Q: What does PBE give for Ti4CN3 (R-3m) (-3% biaxial strain in the (0001) plane)?
A: The cell volume per atom is 9 Å3/atom.

Q: What does HSE06 give for rock-salt PbTe (Fm-3m)?
A: The theoretical bandgap energy is 1.0 eV.
In the lab, PbTe (Fm-3m) shows a band gap of 0.32 eV (298 K).

Task: estimate the PBE+SOC result for ZrCo6Ge6 (P6/mmm) (+1.6% biaxial strain in the (11-20) plane).
Answer: average DOS within approximately ±0.4 eV of the Fermi level 0.727 states/eV per atom

Task: estimate the GFN1-xTB (tight binding) result for Si2GeSn (P-4m2) (+0.5% biaxial strain in the (110) plane) (remark: without LO-TO splitting).
Answer: highest optical phonon frequency at Γ 350 cm⁻¹

Q: What does PET-OMat-S (machine-learned potential) give for WN (P6_3/mmc) (-4.5% biaxial strain in the (0001) plane)?
A: The cell volume per atom is 10 Å3/atom.
In the lab, unstrained WN (P-6m2) shows a volume of 10.23 Å³/atom (diffraction).

Q: What does PET-OMAD-S (machine-learned potential) give for Ag2ZnSnS4 (I-42m) (+1.6% biaxial strain in the (100) plane)?
A: The energy relative to the unstrained structure is 1.877 meV per atom and the average in-plane stress (tensile positive) is 0.823 GPa.

Q: What does rigid-ion Morse (force field) give for Ba3Ti2SnO9 (Cmmm) (+2% biaxial strain in the (001) plane)?
A: The cell volume per atom is 14 Å3/atom.

Q: What does PBE give for BiMnO3 (R3m) (-3% biaxial strain in the (11-20) plane, other dimensions held)?
A: The average nearest-neighbor distance is 2.001 Å, the shortest O–neighbor distance in the first coordination shell is 1.922 Å and the longest O bond length in the first coordination shell is 2.269 Å.

Task: estimate the PBEsol result for CdMnS2 (Cm) (-0.8% uniaxial strain along [010]).
Answer: longest S bond length in the first coordination shell 2.521 Å and mean transverse strain ε_trans 0.298 %

Q: What does Tersoff (force field) give for Si3Ge5 (P-43m) (+1% biaxial strain in the (001) plane, other dimensions held) (remark: without LO-TO splitting)?
A: The highest optical phonon frequency at Γ is 430 cm⁻¹.

Q: What does HSE06 give for ZnSiN2 (R3m) (at 5 GPa)?
A: The theoretical direct gap E_g,dir is 2.187 eV.

Q: What does rev-vdW-DF2 give for Ge6Sn2Se7Te (Pm) (remark: doubtful: it includes the strain energy of another functional's geometry)?
A: The E_form is -0.3 eV atom⁻¹.

Q: What does PBEsol give for wurtzite ZnTe (P6_3mc)?
A: The cell volume per atom is 28 Å3/atom.
When it is measured, the volume is 27.59 Å³/atom (diffraction).

Q: What does LDA (VWN) give for CdNiO2 (R-3m)?
A: The total magnetic moment per atom is 0.5 Bohr magnetons per atom.

Q: What does WC give for 6H-ZnSe (P63mc)?
A: The theoretical direct gap E_g,dir is 1.220 eV.
In experiments on ZnSe (F-43m), the band gap is 2.58 eV (298 K).

Task: estimate the LDA result for NbMn2Al (Fm-3m).
Answer: average DOS within approximately ±0.2 eV of the Fermi level 0.851 states/eV per atom, average v_F 2.244 10⁵ m/s, spin polarisation near the Fermi level -83.29 % and max. atomic spin moment m_s 1.091 μ_B

Task: estimate the SevenNet-0 (machine-learned potential) result for CdAlGaS4 (P2) (+2% uniaxial strain along [100]).
Answer: energy relative to the unstrained structure 0.996 meV per atom and uniaxial stress (+ tensile, − compressive) 0.688 GPa

Task: estimate the PBEsol result for BaCaSi4 (C222_1) (+2.25% biaxial strain in the (010) plane).
Answer: average DOS within approximately ±0.4 eV of the Fermi level 0.246 states/eV per atom, energy relative to the unstrained structure 8.761 meV per atom and average in-plane stress (tensile positive) 2.643 GPa

Q: What does PBEsol give for ScTi6Ta (P-6m2)?
A: The volumetric mass density is 6.091 g/cc, the average nearest-neighbor distance is 2.866 Å, the lattice parameter a is 5.885 Å, the c-axis lattice parameter is 4.664 Å and the mean distance between the tantalum site and the 12 closest atoms is 2.913 Å.

Task: estimate the PBEsol result for fluorite-type SrCl2 (Fm-3m) (-2% biaxial strain in the (001) plane) (remark: doubtful).
Answer: m_e* 0.39 m0

Q: What does PBE give for MgV2O4 (Cmcm)?
A: The average DOS within approximately ±0.4 eV of the Fermi level is 0.609 states/eV per atom, the spin polarisation near the Fermi level is 82.99 % and the ΔE relative to Imma is 15.15 meV per atom.

Q: What does MACE-MPA-0 (machine-learned potential) give for W3MoC4 (Imm2)?
A: The E_form is -0.1 eV atom⁻¹.

Q: What does rigid-ion Morse (force field) give for β-Er2Si2O7?
A: The cell volume per atom is 13 Å3/atom.
In the lab, Er2Si2O7 (P21/c) shows a volume of 12.69 Å³/atom (diffraction).

Q: What does PBE+D3(BJ) give for Mo2S2SeTe (P3m1) (+2% uniaxial strain along [0001]) (remark: without LO-TO splitting)?
A: The highest optical phonon frequency at Γ is 444 cm⁻¹.